DFT results

We ran DFT-r2SCAN on the (210) surface of HfIr$_{2}$Zn intermetallic in #225 and found that its work function Φ is 4.13 eV.
We ran DFT-r2SCAN on Sc$_{5}$Tc intermetallic in #12 and found that its magnetic moment per atom is 0.00 Bohr magnetons per atom.
We ran DFT-r2SCAN on the (211) surface of TiW3 in Fm-3m and found that its work function Φ is 4.08 eV.
We ran DFT-r2SCAN on Ag$_{2}$BeSiS$_{4}$ in #82 and found that its shear elastic modulus is 23 GPa and its E is 64 GPa.
We ran Boltzmann equation in r2SCAN on orthorhombic Sr$_{2}$Si and found that its coherence fraction κ$_{C}$/(κ$_{P}$ + κ$_{C}$) at 300 K from r2SCAN BTE calculations is 8.79 %, its anisotropy factor κ$_{lat}$(max)/κ$_{lat}$(min) at T = 300 K from the BTE with the r2SCAN meta-GGA is 1.19, its 300 K lattice thermal conductivity (LTC) in the lowest-κ direction from r2SCAN Boltzmann transport calculations is 1.39 W m-1 K-1, its mean relative phonon linewidth at 300 K (BTE, r2SCAN) is 2.20 % and its κ$_{l}$,avg at T = 300 K (r²SCAN) is 1.5 W m-1 K-1.
When In$_{5}$As$_{3}$S$_{3}$ in #25 is calculated with r2SCAN+rVV10, the D$_{calc}$ is 4.83 g/cm3, the energy above the lowest-energy combination of other phases is 55 meV per atom and the cohesion energy is 3.37 eV per atom.
When CaCdO$_{2}$ (calcium cadmium oxide) in #123 is calculated with r2SCANh, the calculated electronic band gap is 1.76 eV. When Cd0.5Ca0.5O (alloy, Fm-3m) is measured, the optical gap is 2.83 eV.
We ran r2SCAN+U on the (100) surface of sarcopside-type Ni3(PO4)2 in P21/c and found that its γ$_{surf}$ is 0.60 J/m2.